DFT results

According to r²SCAN, CuZr [Pm$\bar{3}$m, no. 221] has an electronic DOS in a window of about ±0.2 eV centered on the Fermi energy of 1.386 states/eV per atom and an avg. Fermi velocity v$_{F}$ of 2.923 10⁵ m/s.
At the PBEsol level, Sr4PtO6 [R-3c] (+1% uniaxial strain along [1-100]) shows a unit cell dimension a of 9.760 Å, a lattice constant c of 11.84 Å, a crystal density of 6.590 g cm⁻³, a ⟨d$_{NN}$⟩ of 2.239 Å, a shortest Sr–X distance (X in the first shell) of 2.448 Å and a maximum first-shell bond length around strontium of 2.785 Å. Measurements on unstrained Sr4PtO6 (K4CdCl6 type, R-3c) find a = 9.748, c = 11.879 Å.
At the LDA (VWN) level, ZnZrI$_{6}$ [R3, no. 146] shows a calculated min. direct gap of 1.339 eV.
At the r²SCAN level, Sc7AlN8 [C2/m] shows a calculated band gap of 0.5 eV.
At the r²SCAN level, NbMoAs$_{4}$ [Cm, no. 8] (+1.2% [010] uniaxial strain) shows a unit cell dimension a of 9.204 Å, a lattice parameter b of 3.417 Å, a lattice constant c of 7.744 Å, a crystal density of 7.636 g cm⁻³, a ⟨d$_{NN}$⟩ of 2.593 Å and a shortest Nb–X distance (X in the first shell) of 2.659 Å.
At the PBEsol level, KCdBi [P4/nmm] (on the lattice of KMgBi) (remark: without LO-TO splitting) shows a highest Γ-point phonon frequency of 131 1/cm.
At the PBE level, B$_{2}$Te$_{5}$ [I4/m, no. 87] shows a direction-averaged hole mass m$_{h}$ (harmonic mean) of 0.342 m_e.
At the PBE+D3(BJ) level, B$_{4}$N$_{3}$As [Pmm2, no. 25] (+1% (100) biaxial strain) shows an electronic DOS in a window of about ±0.2 eV centered on the Fermi energy of 0.058 states/eV per atom.
According to SevenNet-l3i5 (machine-learned potential), CdZrCSe [P3m1, no. 156] has an average volume per atom of 24 Å^3/atom.
According to PBEsol, δ′-LiAl3 [Pm-3m] has a unit cell dimension a of 4.009 Å, a crystal density of 2.264 g cm⁻³, a ⟨d$_{NN}$⟩ of 2.835 Å, a shortest Li–X distance (X in the first shell) of 2.835 Å and a maximum first-shell bond length around lithium of 2.835 Å. As measured, it has a = 4.01 Å (δ' (L12)).
According to MACE-MPA-0+D3(BJ) (machine-learned potential), ordered Sn$_{0.5}$Si$_{0.5}$O$_{2}$ [C2, no. 5] has a min. optical phonon freq. at Γ (imag. as negative) of 46.51 1/cm.
According to r²SCAN, NbMoSe$_{2}$Te$_{2}$ [P$\bar{6}$m2, no. 187] (at a pressure of 3 GPa) (remark: doubtful: the average over energy may be far from the value at the Fermi level itself, and can even change the other way) has an electronic DOS in a window of about ±0.2 eV centered on the Fermi energy of 0.819 states/eV per atom.
At the CHGNet 0.3.0 (machine-learned potential) level, MoSnO$_{4}$ [Pmn2$_{1}$, no. 31] shows a min. optical phonon freq. at Γ (imag. as negative) of -226.4 1/cm.
According to HSE06@PBE, defect chalcopyrite zinc gallium selenide (+2% (001) biaxial strain) has a calculated band gap of 2.4 eV. When unstrained ZnGa2Se4 (defect chalcopyrite, I-4) is measured, the band gap is 2.2 eV (298 K, approximate).
According to PET-MAD-S 1.6 (machine-learned potential), ordered MgS$_{0.5}$Se$_{0.5}$ [P3m1, no. 156] has an average volume per atom of 24 Å^3/atom.
According to PBEsol+D3(BJ), KNbO$_{3}$ (potassium niobate) [P4mm, no. 99] (+2.4% [100] uniaxial strain) has a strain energy of 7.818 meV per atom and a σ$_{uniaxial}$ (tensile > 0) of 8.202 GPa.
At the PBEsol level, L12 TaCo$_{3}$ shows a min. optical phonon freq. at Γ (imag. as negative) of 172.6 1/cm.
At the r²SCAN level, ZrMoN2 [P-6m2] (-0.5% biaxial strain in the (0001) plane) (remark: without LO-TO splitting) shows a highest Γ-point phonon frequency of 621 1/cm.
According to HSE06@PBE, cubic lanthanum aluminate [Pm$\bar{3}$m, no. 221] (+2% [110] uniaxial strain) has a calculated band gap of 4.9 eV. When unstrained LaAlO3 (perovskite, R-3c) is measured, the band gap is 5.6 eV.
According to r²SCAN, FeNi$_{7}$Ge$_{4}$O$_{16}$ [P$\bar{1}$, no. 2] has a largest single-site spin moment (m$_{max}$) of 3.630 Bohr magnetons.
At the AM05 level, BaMg$_{2}$P$_{2}$ [P$\bar{3}$m1, no. 164] (+1.2% (10$\bar{1}$0) biaxial strain) shows an average volume per atom of 25 Å^3/atom.
At the PBE+D3(BJ) level, Sr$_{2}$CuO$_{2}$Br$_{2}$ [I4/mmm, no. 139] (+0.75% [001] uniaxial strain) shows an electronic DOS in a window of about ±0.2 eV centered on the Fermi energy of 0.127 states/eV per atom and a strain energy of -0.053 meV per atom.
According to PBEsol, wurtzite CdTe [P63mc] (started as wurtzite) has a calculated min. direct gap of 0.684 eV. When CdTe (wurtzite, P63mc) is measured, the band gap is 1.53 eV (nanostructure, micro-photoluminescence).
According to PBEsol, HfSiC$_{2}$ [P6$_{3}$mc, no. 186] (at a pressure of 7.5 GPa) (remark: without LO-TO splitting) has a highest Γ-point phonon frequency of 874 1/cm.
At the LDA level, Ag$_{2}$ClF [P4/mmm, no. 123] shows an average volume per atom of 16 Å^3/atom.
At the PBEsol level, ordered Mg$_{0.5}$Zn$_{0.5}$Se [Pmn2$_{1}$, no. 31] shows an average electron effective mass of 0.14 m_e.
According to r²SCAN, cubic V$_{4}$GaSe$_{8}$ has a crystal density of 5.657 g cm⁻³, a ⟨d$_{NN}$⟩ of 2.423 Å, a unit cell dimension a of 10.21 Å and a mean distance between the Se site and its first-shell neighbors of 2.537 Å. As measured, it has a = 10.135 Å (diffraction).
According to PET-OMAD-S (machine-learned potential), ordered Ga$_{0.2}$Sc$_{0.8}$N [R$\bar{3}$m, no. 166] has a c$_{44}$ of 98.43 GPa, a Poisson's ratio ν$_{H}$ in the Hill approximation of 0.243, a v$_{L}$ (polycrystal) of 8.469 km/s, a S-wave velocity of the polycrystalline material of 4.936 km/s and a Debye temperature derived from elastic moduli of 737.9 K.
According to PET-OMat-S (machine-learned potential), Ga$_{6}$PAs$_{2}$Sb$_{3}$ [Pm, no. 6] (-0.5% [010] uniaxial strain) has an average volume per atom of 26 Å^3/atom.
At the PET-MAD-S 1.6 (machine-learned potential) level, rutile-type tungsten dioxide shows an incompressibility of 276 GPa.
At the PW91 level, Au$_{2}$In [P6$_{3}$/mmc, no. 194] (at a pressure of 10 GPa) shows an electronic DOS in a window of about ±0.2 eV centered on the Fermi energy of 0.219 states/eV per atom.
According to MACE-MPA-0 (machine-learned potential), AgAlSSe [Cc, no. 9] has an average volume per atom of 24 Å^3/atom.